Computed values

With r2SCAN, we obtain for UOs2 (space group P63/mmc) a volume of 17.7 Å3/atom. Measurements on UOs2 (Fd-3m) find a volume of 17.68 Å³/atom (diffraction).
With HSE06 with spin-orbit coupling where it matters, at 300 K, we obtain for Cd3PCl3 (space group P-3m1) a density of states effective mass of holes calculated with the HSE06 hybrid functional of 21.70 m₀.
With r2SCAN, we obtain for LaPr3Co8As8 (space group P4/mmm) a volume of 16.9 Å3/atom.
With r²SCAN+rVV10, against HSE06's band edges, we obtain for substitutional Al in rhombohedral C60 polymer (carbon) an EA − EV of 0.99 eV, a deepest defect level measured from the nearest band edge of 0.33 eV, a photon energy ħω_max at the maximum of the defect emission band of 0.91 eV and a classical carrier capture barrier ΔEb of 2.55 eV.
Calculations on the (20-1) surface of CuHg2InSe4 (space group Cm) with r2SCAN yield a surface energy γ of 0.20 J m-2.
Calculations on Zn2Ge2As3P (space group C2) with G0W0 with spin-orbit coupling yield a calculated VBM–CBM gap of 1.31 eV.
With HSE06, we obtain for BaSr3Sn4O12 (space group Pm) a volume of 13.4 Å3/atom.
Calculations on the (201) surface plane of SbAsSe3 (space group Pnma) with r²SCAN+rVV10 yield a surface energy γ of 0.27 J m-2.
Calculations on the (0001) surface of Zr3O (space group P6322) with r2SCAN yield a surface energy γ of 1.86 J m-2.
With r2SCAN, we obtain for ThCr2Si2-type YIr2Si2 a density of 10.73 g cm⁻³, an energy relative to competing phases of -95 meV/atom, a cohesion energy of 6.71 eV per atom and a total density of states (TDOS) at EF of 0.35 per eV per atom.
With r²SCAN+U, we obtain for the (101) surface plane of V2Mo2O11 (space group P21/m) a valence band maximum below the vacuum level of 8.59 eV.
Calculations on the (010) surface plane of cobalt monoboride (space group Cmcm) (spin-paired calculation) with r2SCAN yield an electron work function of 5.12 eV.